Cd5OS4 (space group I-4m2) | HSE | volume 23 Å³/atom
ordered In$_{2}$Se$_{2.5}$S$_{0.5}$ (space group No. 6) | PET-MAD-S 1.6 (machine-learned potential) | lowest optical phonon at the zone centre (negative if imaginary) 25.83 cm⁻¹
SrYO$_{4}$ (space group No. 8) | HSE (remark: doubtful: a missing or small moment may come from starting with too little spin, or none) | calculated band gap 0.0 eV
CuPt-ordered InGaP2 (space group R3m) | PBEsol on HSE06 bands + spin-orbit coupling | electron mobility at 300 K (mean over directions) 2427 cm²/(V s) | electron mobility at 300 K (in the basal plane) 2642 cm²/(V s) | electron mobility at 300 K (along c) 1995 cm²/(V s) | hole mobility at 300 K (mean over directions) 215.7 cm²/(V s) | hole mobility at 300 K (in the basal plane) 277.7 cm²/(V s) | hole mobility at 300 K (along c) 91.82 cm²/(V s); vs measured: Ga0.5In0.5P (alloy, F-43m): electron mobility 3000 cm²/(V s) (2e+15 carriers per cm³, 300 K, undoped, n-type), electron mobility 3000 cm²/(V s) (2e+15 carriers per cm³, 300 K, n-type, undoped), hole mobility 40 cm²/(V s) (1e+18 carriers per cm³, 300 K, p-type, Zn-doped)
As2CuO4 (space group P4/ncc) | HSE (remark: not the ground state) | net magnetic moment 0.1 μB/atom; vs measured: As2CuO4 (P42/mbc): net moment 0.15 μB/atom (at 1.85 K, by SQUID magnetometry, on randomly oriented crystals)
MoNi$_{2}$Ru (space group No. 123) | r²SCAN | volume 13 Å³/atom
RbAgS (space group P-6m2) | MACE-MPA-0 (machine-learned potential) | lowest optical phonon at the zone centre (negative if imaginary) 73.87 cm⁻¹
BaAgGa$_{3}$ (space group No. 119) | HSE | volume 23 Å³/atom
Sr$_{2}$Pb (space group No. 225) | GGA-PBEsol (remark: without LO-TO splitting) | highest zone-center phonon frequency 108 cm-1
AlB$_{2}$N$_{3}$ (space group No. 186), ε$_{biax}$ = -0.5% in the (0001) plane | HSE06+BSE | binding energy of the lowest direct exciton 0.395 eV | energy of the lowest bright exciton 6.107 eV | refractive index at 589 nm with excitons 2.187
half-Heusler TiPtGe (space group No. 216), uniaxial strain ε = +0.75% along [110] | GGA-PBEsol | volume 17 Å³/atom
SnZnS$_{2}$ (space group No. 160), (0001) biaxial strain, ε$_{∥}$ = +1.5%, ε$_{⊥}$ = 0 | HSE | calculated band gap 1.7 eV
Hf$_{2}$Pd$_{2}$LiAg (space group No. 38) | HSE | formation energy -0.5 eV/atom
CsCl-type CoSi | LAK (remark: doubtful: it includes the strain energy of another functional's geometry) | energy relative to the P213 structure 89.67 meV/atom
Sc$_{3}$GeO (space group No. 221) | vdW-DF3-opt2 | lowest optical phonon at the zone centre (negative if imaginary) 130.2 cm⁻¹
HgZnSSe (space group P3m1), +2% biaxial strain in the (0001) plane | LAK | calculated band gap 0.6 eV
BaAu$_{2}$P$_{4}$ (space group No. 139) | BEEF-vdW | formation energy -0.3 eV/atom
NaCaLuH$_{6}$ (space group No. 174), P = 2.5 GPa | r²SCAN (remark: without LO-TO splitting) | highest zone-center phonon frequency 1302 cm-1
CsRbHgO$_{2}$ (space group No. 107) | LAK | volume 27 Å³/atom
VNbMoP3 (space group R3), +1.6% biaxial strain in the (0001) plane | r²SCAN+D3(BJ)-ATM | density of states within about 0.2 eV of the Fermi level 0.471 states/eV per atom | energy relative to the unstrained cell 6.206 meV/atom | mean in-plane stress, positive in tension 4.395 GPa
AlN (space group No. 136), ε$_{biax}$ = -1% in the (110) plane | r²SCAN (remark: without LO-TO splitting) | highest zone-center phonon frequency 851 cm-1; vs measured: AlN (F-43m): highest zone-centre phonon 646 cm⁻¹ (film, infrared spectroscopic ellipsometry)
K$_{2}$AsOF$_{5}$ (space group No. 107) | r²SCAN | formation energy -2.5 eV/atom
BaCaMo$_{4}$O$_{8}$ (space group No. 38) | r²SCAN | density 6.881 g/cm³ | mean distance to the nearest neighbour 2.113 Å | lattice constant a 10.21 Å | lattice constant b 3.368 Å | lattice constant c 9.677 Å | mean distance from Ca to its 6 nearest neighbours 2.455 Å
NaEuS$_{2}$ (space group No. 166) | GGA-PBEsol | net magnetic moment 1.5 μB/atom